| Crystal | Space group | System | Functional | Result | experiment |
|---|---|---|---|---|---|
| monoclinic ScCs3ICl5 | C2/c, no. 15 | - | r²SCAN+rVV10 | mean atomic volume 35.0 Å^3/atom | - |
| hexagonal IrB (iridium monoboride) | P-6m2, no. 187 | (10-10) surface | r²SCAN+rVV10 | specific surface energy 2.37 J/m^2 | - |
| hexagonal Ru3BaSi2(10-10) surface | P6/mmm, no. 191 | - | RPBE | N adsorption energy (RPBE) -0.49 eV | - |
| orthorhombic BiSrO2I | Cmmm, no. 65 | - | r2SCAN | mean atomic volume 23.4 Å^3/atom | BiSrO2I (Cmcm): volume 22.80 Å³/atom (diffraction) |
| 1T-TiSeS | P3m1 | - | rev-vdW-DF2 | magnetic moment 0.00 Bohr magnetons per atom | - |
| Tm3Cu4Si4 | Immm | (121) surface | r2SCAN | r2SCAN E_ads(NH3, molecular) -1.21 eV | - |
| triclinic NiZnSb2F16 | P-1, no. 2 | - | HSE06 | computed smallest valence-to-conduction band separation at the same k-point 2.35 eV | - |
| triclinic HfZrO4 (hafnium zirconate) | P-1, no. 2 | (11-1) surface | r2SCAN | specific surface energy 1.21 J/m^2 | - |